Computed values

compound  space group  system  lab value  method  remark  cell volume per atom [Å^3/atom]
cubic Ta6NiPt  Pm-3  -  -  MS1  -  16.4
monoclinic bismuth oxide  -  (001)-plane biaxial strain: +0.8%  unstrained Bi2O3 (P21/c): volume 16.51 Å³/atom (diffraction)  DFT (PBEsol)  -  16.5
cubic mercury telluride (HgTe)  F-43m  -  volume 33.70 Å³/atom (diffraction)  TM  -  34.8
Lu2YAlO6  R-3  -  -  DFT-LDA  -  11.9
CaSc3  P-6m2  -  -  r2SCAN meta-GGA  -  28.2
cubic Ba4Zr3PbO12  Im-3m  -  -  r²SCAN+rVV10  -  14.9
tetragonal magnesium boron nitride (Mg3BN3)  P4/mmm  (001)-plane biaxial strain: +2%  unstrained Mg3BN3 (P63/mmc): volume 12.46 Å³/atom (diffraction)  DFT-LDA  -  10.6
tetragonal Sc2CuO4  P4/ncc  -  -  HISS  not the ground state  11.1